Simulation summary

At the r²SCAN+rVV10 level, a (010)-oriented MoZr<sub>3</sub>C<sub>4</sub> surface [C2/m, no. 12] (6.5 Å thick) shows an average DOS within approximately ±0.2 eV of the Fermi level of 0.338 states/eV per atom.
According to WC, Ba<sub>3</sub>BiN [P6<sub>3</sub>/mmc, no. 194] has a ΔH<sub>f</sub> of -1.09 eV per atom.
According to PBE+D3(BJ), the Nb<sub>Ti</sub> defect in TiPBr [Pmmn, no. 59] (1 in every 8 substituted) has a cell parameter a of 3.502 angstrom, a b-axis lattice constant of 4.837 angstrom, a c of 7.542 angstrom, a mean dopant–neighbour distance over the 6 closest atoms of 2.527 angstrom and a relative change in volume per atom of -0.460 %.
In the lab, Ge (Fd-3m) shows a volume of 22.63 Å³/atom (diffraction). At the PBEsol level, Ge shows a volume per atom of 23.0 Å^3/atom.
According to PBEsol, the Fe<sub>Pd</sub> defect in SnPd<sub>2</sub>Li [Fm-3m, no. 225] (1 in every 16 substituted) has an average DOS within approximately ±0.4 eV of the Fermi level of 0.430 states/eV per atom, a near-E<sub>F</sub> spin polarization of -6.28 %, a net μ<sub>spin</sub> per cell of 1.807 Bohr magnetons and a highest spin magnetic moment among all atomic sites of 2.000 Bohr magnetons.
According to SevenNet-l3i5 (machine-learned potential), a neutral Zn vacancy in ZnAl2O4 spinel [Fd-3m] (28-atom cell, from the pure elements) has a defect formation energy of 6.07 eV.
Experiment gives SiO2 (amorphous) an electron affinity of 0.9 eV (300 K, approximate). At the PBEsol level, the (001) surface of stishovite (SiO2) [P42/mnm] (9.4 Å film) shows a conduction band minimum below the vacuum level of 4.24 eV.
When AlAs (F-43m) is measured, the band gap is 2.16 eV (approximate). At the PBE0 level, WZ AlAs shows a calculated largest gap near E<sub>F</sub> of 3.332 eV and a calculated highest occupied to lowest unoccupied eigenvalue gap of 3.332 eV.
At the PBE level, Ge<sub>6</sub>Si [C2/m, no. 12] shows a ΔH<sub>f</sub> of 0.01 eV per atom.
At the PBE+D3(BJ) level, a sheet of monoclinic TiHfAs$_{2}$Br$_{2}$ [Pm, monoclinic] (1 layer) shows a calculated lowest direct band-gap energy E<sub>dir</sub> of 1.204 eV.
At the PET-OMAD-S+D3(BJ) (machine-learned potential) level, a sheet of Ga3Te2Se [C2/m] (1 layer) shows a cleavage energy E<sub>cl</sub> of 0.48 J/m².
At the optB88-vdW level, rock-salt HfN [Fm-3m] shows an average DOS within approximately ±0.4 eV of the Fermi level of 0.314 states/eV per atom.
At the r2SCAN level, AlGaScInO<sub>6</sub> [R3, no. 146] (remark: doubtful: it includes the strain energy of another functional's geometry) shows an InGa<sub>2</sub>AlO<sub>6</sub>–InSc<sub>2</sub>AlO<sub>6</sub> mixing energy (R3 endmembers as reference) of 2.284 meV/atom.
According to PBE, a (100)-oriented NiCoTiSi<sub>6</sub> surface [I4mm, no. 107] (5.5 Å thick) has a surface formation energy of 1.46 J/m².
According to HSEsol, a sheet of SnSb2Te4 [R-3m] (1 layer) has a VBM depth below vacuum of 5.15 eV.
At the optB86b-vdW level, a (010)-oriented MoHf surface [Cmmm, no. 65] (9.8 Å thick) (remark: doubtful: it includes the strain energy of another functional's geometry) shows a surface formation energy of 1.91 J/m².
According to r2SCAN, YScInN3 [C2/m] has an effective mass of electrons of 0.43 mₑ.
In the lab, ScSe (Fm-3m) shows a volume of 20.09 Å³/atom (diffraction). At the PBEsol level, rock-salt ScSe [Fm-3m, no. 225] shows a volume per atom of 19.6 Å^3/atom.
According to r²SCAN+D3(BJ), the Zn<sub>Te</sub><sup>0</sup> defect (4-fold site) in ZnHg<sub>2</sub>Te<sub>3</sub> [C2, no. 5] ((100) biaxial strain ε = -2% (indexed on the ordered crystal's axes), 24 atoms per cell, elemental reference states) has a defect formation energy of 1.51 eV.
According to PBE+D3(BJ), a nanosheet of Mo<sub>2</sub>WS<sub>2</sub>Se<sub>4</sub> [Cm, no. 8] (1L nanosheet) has a conduction band minimum below the vacuum level of 3.75 eV.
According to PBE, the (11-20) surface of TaW2N3 [P-6m2] (7.3 Å film) has an average nearest-neighbour interatomic distance of 2.125 angstrom, a separation of the film's two opposite outermost atomic planes of 5.715 angstrom and a shortest interatomic contact of 2.048 angstrom.
According to PBEsol, a (010)-oriented beta-NbNO surface (10.0 Å thick) has a VBM depth below vacuum of 3.11 eV.
According to r²SCAN+rVV10+SOC, the In<sub>Si</sub> defect in CaF2-type CoSi<sub>2</sub> (1 in every 16 substituted) has an average DOS within approximately ±0.4 eV of the Fermi level of 0.370 states/eV per atom.
According to PBEsol, a (001)-oriented Ti<sub>2</sub>FeS<sub>2</sub>Se<sub>2</sub> surface [C2/m, no. 12] (10.5 Å thick) (remark: doubtful) has a calculated energy gap of 0.00 eV.
According to vdW-DF-cx, a (100)-oriented Ti<sub>4</sub>CN surface [I-4m2, no. 119] (4.2 Å thick) (remark: doubtful: it includes the strain energy of another functional's geometry) has a surface formation energy of 2.29 J/m².
According to PBEsol, Rh<sub>2</sub>NiTe<sub>4</sub> [Cm, no. 8] has an average DOS within approximately ±0.4 eV of the Fermi level of 0.613 states/eV per atom and a Rh<sub>3</sub>Te<sub>4</sub>–Ni<sub>3</sub>Te<sub>4</sub> mixing energy (C2/m endmembers as reference) of 0.497 meV/atom.
According to PW91, the (100) surface of Pt2GeSi [Pmn21] (7.3 Å film) (remark: doubtful: it includes the strain energy of another functional's geometry) has a surface formation energy of 1.23 J/m².
According to PW91, a (110)-oriented ordered Cd<sub>0.5</sub>Zn<sub>0.5</sub>O surface [P4/mmm, no. 123] (6.8 Å thick) has a work function of 4.55 eV.
According to PBE, the V<sub>Zr</sub><sup>0</sup> defect in ordered Zr<sub>0.5</sub>Ti<sub>0.5</sub>O<sub>2</sub> [I-4m2, no. 119] (calculated in a cell of 30 atoms) has a net μ<sub>spin</sub> per cell of 4 Bohr magnetons.
According to PET-OMat-S (machine-learned potential), the (10-10) surface of Os [P63/mmc] (9.4 Å film) has a surface formation energy of 3.27 J/m².
According to PET-OMat-S (machine-learned potential), the (001) surface of Hg2As3I [C2/c] (4.2 Å film) has a surface formation energy of 0.16 J/m².
At the HSE06@PBE level, a sheet of InOBr [Pmmn] (2 layers) shows a conduction band minimum below the vacuum level of 4.69 eV.